HSE run on double perovskite La2MgPtO6 finished: calculated least direct gap = 3.90 eV
HSE run on TaNbO4 (C2/m) finished: calculated least direct gap = 1.23 eV, calculated band gap with spin-orbit coupling = 0.93 eV, density = 6.94 g/cm³, energy above competing phases = 60 meV/atom
r2SCAN+U+rVV10 run on CoAs2O6 (P-31m, #162) finished: calculated least direct gap = 3.21 eV
HSE run on ZnIn2GeN4 (Pmn21, #31) finished: calculated least direct gap = 1.70 eV, calculated band gap with spin-orbit coupling = 1.70 eV
HSE06+D3 run on Ag2PbSeS2 (Cmc21, #36) finished: calculated least direct gap = 0.24 eV, calculated band gap with spin-orbit coupling = 0.25 eV, density = 6.16 g/cm³, energy above competing phases = 183 meV/atom
HSE run on Sr2SiS4 (P21/m, #11) finished: calculated least direct gap = 4.11 eV, calculated band gap with spin-orbit coupling = 3.95 eV [experiment: optical gap 4.35 eV (roughly, the onset of absorption, at an unstated temperature, by diffuse reflectance, on a powder), band gap 4.35 eV (monoclinic P21/m, powder, diffuse reflectance)]
HSE run on beta-Mg2P2O7 (C2/m) finished: calculated least direct gap = 7.76 eV, density = 3.14 g/cm³, energy above competing phases = 6 meV/atom [experiment: Mg2P2O7 (monoclinic, P21/c): density 3.06 g/cm³]
r2SCAN+rVV10 run on MgHg3S4 (P-43m, #215) finished: calculated least direct gap = 0.76 eV
HSE run on wolframite InTaO4 (P2/c, #13) finished: calculated least direct gap = 5.53 eV, calculated band gap with spin-orbit coupling = 5.35 eV
HSE run on brannerite-type MgV2O6 finished: calculated least direct gap = 4.07 eV
r2SCAN+U run on Y3CoO6 (Cmc21, #36) finished: calculated least direct gap = 2.01 eV
HSE run on Na6Cd7S10 (Cm) finished: calculated least direct gap = 2.23 eV, calculated band gap with spin-orbit coupling = 2.23 eV [experiment: Na6Cd7S10 (monoclinic): band gap 2.62 eV (298 K)]
HSE run on CaIrO3-type MgSiO3 finished: calculated least direct gap = 7.03 eV [experiment: MgSiO3 (enstatite, Pbca): band gap 8.8 eV (300 K, normal-incidence specular reflectance)]
HSE run on Pb3Bi2Po2S4 (R-3m, #166) finished: calculated least direct gap = 0.66 eV
HSE run on LiNbO3-type MgTiO3 (R3c, #161) finished: calculated least direct gap = 5.32 eV [experiment: MgTiO3 (R-3): band gap 3.7 eV (298 K)]
HSE run on Sr3AlAs3 (Cmce, #64) finished: calculated least direct gap = 1.58 eV, calculated band gap with spin-orbit coupling = 1.52 eV
HSE run on pyrochlore Lu2Sn2O7 finished: calculated least direct gap = 4.40 eV, calculated band gap with spin-orbit coupling = 4.38 eV
HSE run on Mg2SeS (R-3m) finished: calculated least direct gap = 3.73 eV
HSE run on MgHfO3 (R3c, #161) finished: calculated least direct gap = 7.00 eV, calculated band gap with spin-orbit coupling = 6.96 eV
HSE06+D3 run on HgSnS3 (P21/m, #11) finished: calculated least direct gap = 1.34 eV, calculated band gap with spin-orbit coupling = 1.35 eV, density = 6.07 g/cm³, energy above competing phases = 37 meV/atom
HSE run on CsGaH3 (C2/m, #12) finished: calculated least direct gap = 4.19 eV, calculated band gap with spin-orbit coupling = 4.10 eV
HSE run on Co2Sn3Se3 (R-3) finished: calculated least direct gap = 1.13 eV, calculated band gap with spin-orbit coupling = 0.93 eV
r2SCAN+U run on MnSeO3 (P21/c, #14) finished: calculated least direct gap = 3.35 eV
HSE run on Mg3In2Se6 (Cc, #9) finished: calculated least direct gap = 2.39 eV
HSE run on arsenopyrite-type RuSbTe finished: calculated least direct gap = 1.28 eV, calculated band gap with spin-orbit coupling = 1.08 eV [experiment: band gap 0.5 eV, band gap 0.5 eV (thermal gap, from data above 500 K, resistivity vs temperature)]
HSE run on AgCu2SbS4 (I-42m, #121) finished: calculated least direct gap = 0.70 eV, calculated band gap with spin-orbit coupling = 0.70 eV
r²SCAN run on Ag2MgSiS4 (Pc, #7) finished: calculated least direct gap = 2.57 eV
HSE run on Sc2GeO5 (C2/c, #15) finished: calculated least direct gap = 6.11 eV, calculated band gap with spin-orbit coupling = 6.11 eV
HSE run on Na2Sb4O11 (R-3c, #167) finished: calculated least direct gap = 2.84 eV
HSE run on K2ZrGe2O7 (C2/c) finished: calculated least direct gap = 5.97 eV, calculated band gap with spin-orbit coupling = 5.94 eV
HSE run on KAgBi2O4 (C2) finished: calculated least direct gap = 2.13 eV, calculated band gap with spin-orbit coupling = 2.09 eV
HSE run on N2S3O2 (C2/c, #15) finished: calculated least direct gap = 2.30 eV